Computed values

## Pt1 Se6 Sn1 Ti1 (space group P3m1, No. 156), +1.2% equibiaxial strain in (0001)
rVV10 results
volume: 24 Å³ per atom

## zinc-blende AlAs (space group F-43m, No. 216), +1% equibiaxial strain in (111)
GFN1-xTB (tight binding) results
volume: 22 Å³ per atom
measured: unstrained AlAs (F-43m): volume = 22.67 Å³/atom (diffraction)

## Cu1 Rh1 Sc1 Zr1 (space group F-43m, No. 216), external pressure of 3 GPa
PBEsol results
volume: 16 Å³ per atom

## Al2 As1 Ga2 N5 (space group R3m, No. 160)
TM results
volume: 12 Å³ per atom

## Pb5 S1 Se1 Te3 (space group Cm, No. 8)
SevenNet-0 (machine-learned potential) results
volume: 33 Å³ per atom

## As4 Ca1 W1 Zn2 (space group I-42m, No. 121)
r2SCAN+SOC results
volume: 25 Å³ per atom

## Se3 Zr1 (space group P2_1/m, No. 11)
r2SCAN+D3(BJ) results
volume: 24 Å³ per atom
measured: volume = 23.89 Å³/atom (diffraction)

## Ca2 Co1 In4 Ni1 (space group Amm2, No. 38)
PBEsol results
volume: 21 Å³ per atom

## Fr2 I5 Nb1 Se1 (space group I4mm, No. 107)
PBEsol results
volume: 41 Å³ per atom

## Al3 P1 Sb2 (space group I-4m2, No. 119)
PBEsol+D3 results
volume: 26 Å³ per atom

## Mo1 Ni1 O3 (space group R-3, No. 148), +1% equibiaxial strain in (0001)
r²SCAN results
volume: 10 Å³ per atom

## VRhSb (space group F-43m), at 5 GPa
MACE-MPA-0 (machine-learned potential) results
volume: 18 Å³ per atom

## Ru2PtAl3 (space group Cmmm), at 1.5 GPa
MS-B86bl results
volume: 13 Å³ per atom

## Ba1 Ga2 Ni1 (space group R-3m, No. 166)
PET-OMat-S (machine-learned potential) results
volume: 23 Å³ per atom

## Al2 Br1 Cl1 S2 (space group Cm, No. 8)
rVV10 results
volume: 25 Å³ per atom

## Al3 Ga2 P2 Sb3 (space group R3m, No. 160), external pressure of 3 GPa
r2SCAN+SOC results
volume: 24 Å³ per atom